Computed values

PBEsol gives TiPt6Pd in P4/mmm (at 15 GPa) a volume of 14.1 Å³ per atom.

r²SCAN+D3(BJ) predicts that Cd$_{2}$Cl$_{6}$Mg in C2/m has a volume of 24.0 Å³ per atom.

LDA gives Al$_{6}$InP$_{7}$ in Imm2 a volume of 20.6 Å³ per atom.

r2SCAN predicts that Cu$_{2}$InPd$_{4}$Sn in Cmmm has a volume of 15.3 Å³ per atom.

PET-MAD-S 1.6 (machine-learned potential) gives RhCu5 in Cmmm a volume of 11.9 Å³ per atom.

r2SCAN gives Cd$_{2}$HgSe$_{4}$Zn in Pmm2 a volume of 27.3 Å³ per atom.

PBEsol gives CuHf$_{4}$Pt in P4/mmm a volume of 18.5 Å³ per atom.

PBEsol predicts that CaY2SnN in P4/mmm has a volume of 21.6 Å³ per atom.

HSE06 predicts that BaMgNa$_{2}$ in Fm$\bar{3}$m has a volume of 38.5 Å³ per atom.

When OSr (Fm-3m) is measured, the volume is 17.19 Å³/atom (298 K, diffraction). PBEsol+D3 gives NaCl-type OSr a volume of 16.6 Å³ per atom.

Experiment gives BeLiSb (P63mc) a volume of 16.78 Å³/atom (diffraction). PET-OMat-S+D3(BJ) (machine-learned potential) gives BeLiSb in P6$_{3}$mc a volume of 16.1 Å³ per atom.

Experiment gives unstrained Mo2O8Zr (C2/c) a volume of 13.00 Å³/atom (diffraction). PBEsol gives β-Mo$_{2}$O$_{8}$Zr (under uniaxial strain of -1.6% in the [010] direction) a volume of 12.8 Å³ per atom.

PET-MAD-S 1.6 (machine-learned potential) gives Al$_{2}$Ca$_{6}$CdMg$_{3}$ in I4mm a volume of 28.8 Å³ per atom.

In experiments on unstrained MgMoN2 (P63/mmc), the volume is 9.68 Å³/atom (298 K, diffraction). r2SCAN predicts that rocksaline MgMoN$_{2}$ (under uniaxial strain of +1% in the [0001] direction) has a volume of 9.7 Å³ per atom.

PET-OMat-S (machine-learned potential) predicts that Ge$_{3}$N$_{8}$SiSn$_{2}$ in R3m (under uniaxial strain of -0.75% in the [0001] direction) has a volume of 11.0 Å³ per atom.

r2SCAN gives AsCa$_{2}$MgP in Cmc2$_{1}$ (+0.8% (010) biaxial strain) a volume of 24.8 Å³ per atom.

HSE06 gives WAu4 in R-3m a volume of 17.0 Å³ per atom.

HSE06 gives Zr2Ti3VO2 in Imm2 a volume of 14.2 Å³ per atom.

PET-OMat-S (machine-learned potential) gives RuY$_{4}$Zn$_{3}$ in P4/mmm a volume of 22.1 Å³ per atom.

PBEsol predicts that MoRuTaV in P4mm (+0.5% (100) biaxial strain) has a volume of 14.9 Å³ per atom.

Experimentally, AgBiEu (P63/mmc) has a volume of 27.94 Å³/atom (diffraction). mBEEF gives AgBiEu in P6$_{3}$mc a volume of 27.8 Å³ per atom.

r2SCAN predicts that HfMgO$_{3}$ in R3c has a volume of 11.4 Å³ per atom.

PET-OMAD-S (machine-learned potential) gives Au$_{4}$HfZn$_{3}$ in P4/mmm a volume of 16.3 Å³ per atom.

PBEsol gives YZrAu2Ge2 in P3m1 a volume of 19.2 Å³ per atom.